Within DFT-PBEsol, HfC2 in P6/mmm is found to have a V/N of 9.4 Å³ per atom.
LaSeO3F in P-1 (-1.5% uniaxial strain along [001]) was studied in DFT-PBEsol, where its V/N equals 18.9 Å³ per atom.
Within DFT-HSE06, the hafnium nickel germanide Hf₆NiGe₂ in P6̄2m (uniaxial strain ε = +0.5% along [0001]) is found to have a V/N of 19.1 Å³ per atom.
Within vdW-DF2, MgLaPt2Zn2 in P-3m1 is found to have a V/N of 21.3 Å³ per atom.
Within DFT (LDA), antiperovskite Sr₃SnO is found to have a V/N of 25.4 Å³ per atom.
brownmillerite Ca₂Al₂O₅ was studied in r2SCAN+D3(BJ), where its V/N equals 11.2 Å³ per atom.
Experimentally, CaGa2Se4 (Fddd) has a volume of 25.00 Å³/atom (diffraction). Within TM, the calcium gallium selenide CaGa₂Se₄ in P4̄2m is found to have a V/N of 28.5 Å³ per atom.
Within PET-OMat-S (machine-learned potential), LaGe2NbO8 in I-4m2 is found to have a V/N of 13.1 Å³ per atom.
Within optPBE-vdW, intermetallic MnRh₂Ga in Fm3̄m is found to have a V/N of 14.0 Å³ per atom.
Within DFT-PBEsol, intermetallic Nb₅VIn₂ in I4/mmm is found to have a V/N of 17.8 Å³ per atom.
Within DFT-r2SCAN, Ac4N2O2BrCl in Cm is found to have a V/N of 24.1 Å³ per atom.
intermetallic SrMg₃Cu₂ in P6/mmm was studied in DFT-PBEsol, where its V/N equals 21.6 Å³ per atom.
Within DFT-PBEsol, In₅N₂As₃ in Imm2 is found to have a V/N of 22.2 Å³ per atom.
Within optB88-vdW, delafossite YCuO₂ in R3̄m is found to have a V/N of 15.5 Å³ per atom.
Within DFT-PBEsol, the copper zinc nitride Cu₆Zn₂N in Fm3̄m is found to have a V/N of 11.5 Å³ per atom.
the strontium aluminum oxide Sr₃Al₂O₆ in I4/mmm ((001) in-plane biaxial strain of +0.8%) was studied in PET-OMAD-S+D3(BJ) (machine-learned potential), where its V/N equals 12.6 Å³ per atom.
Within MS2, intermetallic LiZrRhPb in F4̄3m is found to have a V/N of 17.1 Å³ per atom.
Within MACE-MPA-0 (machine-learned potential), the lithium lutetium telluride LiLuTe₂ in P3̄m1 is found to have a V/N of 27.7 Å³ per atom.
the zirconium indium nitride Zr₂InN in R3̄m was studied in OFR2, where its V/N equals 17.2 Å³ per atom.
Ga2AlAs3 in P3m1 was studied in DFT-r2SCAN, where its V/N equals 22.8 Å³ per atom.
Within DFT-r2SCAN, NaRbTa2S4 in P-3m1 is found to have a V/N of 19.3 Å³ per atom.
Within PET-OMat-S (machine-learned potential), Ba3PtAu2As3 in R32 is found to have a V/N of 27.7 Å³ per atom.
Experiment gives WB2 (P6/mmm) a volume of 8.03 Å³/atom (diffraction). Within DFT-HSE06, the tungsten boride WB₂ in Pmmn is found to have a V/N of 9.4 Å³ per atom.
Within DFT-PBEsol, the mercury zinc selenide HgZn₃Se₄ in R3m is found to have a V/N of 23.9 Å³ per atom.
the magnesium zinc sulfide Mg₂ZnS₃ in P3̄m1 was studied in DFT-r2SCAN, where its V/N equals 17.1 Å³ per atom.
Within PET-OMAD-S+D3(BJ) (machine-learned potential), Ga₂AlAs₂P in Cm is found to have a V/N of 21.2 Å³ per atom.
the rubidium palladium hydride Rb₂PdH₆ in Fm3̄m (uniaxial strain ε = +0.8% along [110]) was studied in DFT (LDA), where its V/N equals 15.7 Å³ per atom.
intermetallic RhAlCu₆ in P4/mmm was studied in DFT-PBEsol, where its V/N equals 12.0 Å³ per atom.
Experimentally, YRh (Pm-3m) has a volume of 19.77 Å³/atom (diffraction). Within DFT-HSE06, intermetallic YRh in P2₁/m is found to have a V/N of 20.9 Å³ per atom.
Experiment gives RhSn2 (I4/mcm) a volume of 19.37 Å³/atom (diffraction). intermetallic RhSn₂ in Fm3̄m was studied in vdW-DF2, where its V/N equals 24.6 Å³ per atom.
In the lab, Sb2Te3 (R-3m) shows a volume of 31.97 Å³/atom (302 K, diffraction). Within DFT (LDA), Sb₂Te₃ in C2/m is found to have a V/N of 30.9 Å³ per atom.
As measured, Zr2Pd (I4/mmm) has a volume of 19.87 Å³/atom (diffraction). Within DFT-HSE06, intermetallic Zr₂Pd in Fmmm is found to have a V/N of 20.0 Å³ per atom.